Simulation summary

At the HSE06 level, As4 Hg1 Sc4 Se1 (space group R3m, #160) ([11$\bar{2}$0] axis strained uniaxially by +3%) shows an atomic volume of 28.6 Å^3/atom. At the r²SCAN level, chalcopyrite MgSnP$_2$ (uniaxial ε_[110] = +3.6%, ε$_⊥$ = 0) shows a mean nearest-neighbour distance of 2.544 angstrom, a minimum distance from Mg to its nearest neighbors of 2.570 angstrom and a first-shell Mg bond distance (max.) of 2.602 angstrom. At the PET-OMat-S+D3(BJ) (machine-learned potential) level, Cr1 F5 Rb2 (space group P4/mmm, #123) ((001)-plane biaxial strain: +4.5%) shows an atomic volume of 21.0 Å^3/atom. In the lab, unstrained Cr1 F5 Rb2 (Pnma) shows a volume of 16.11 Å³/atom (diffraction). At the PBEsol level, Cu2 K2 S4 Th1 (space group C2/m, #12) (ε$_{biax}$ = +1.5% in the (100) plane, all other strains zero) shows a minimum optical phonon frequency ω$_{min}$ at the Γ point (imaginary modes negative) of 67.27 cm⁻¹. According to HSE06, Ag4 Hf1 Sc1 (space group P4/mmm, #123) has an E$_f$ of -0.15 eV atom⁻¹. At the PBEsol level, N6 Nb1 Ta3 V2 (space group P$\bar{6}$, #174) shows a compression modulus of 303 GPa. According to r²SCAN, Ca1 F6 Pd1 (space group Fm$\bar{3}$m, #225) has a static relative permittivity of 4.4. According to GW (G0W0@r2SCAN), Au2 Se4 Si1 Zn1 (space group I$\bar{4}$, #82) has a calculated E$_{gap}$ of 0.70 eV.